As measured, Cd0.25Zn0.75O (alloy, P63mc) has a band gap of 2.46 eV (film, near-band-edge luminescence). r²SCANh predicts that ordered Cd0.25Zn0.75O (P-4m2, no. 115) (ε = +1% along [001], all other strain components zero) has a calculated bandgap energy of 1.48 eV. DFT-r2SCAN predicts that 15R-zinc sulphide (uniaxial [1-100] strain of -4.5%) has an E(ε) − E(0) of 12.01 meV/atom and a uniaxial stress (+ tensile, − compressive) of -4.257 GPa. DFT-PBEsol gives Fe5 Mn1 (F-43m, no. 216) (pressure: 5 GPa) (remark: without LO-TO splitting) a highest optical phonon frequency at Γ of 486 cm-1. CAM-B3LYP gives HfZr2SiO8 (I-42m) (at 20 GPa) a calculated direct band gap of 9.700 eV.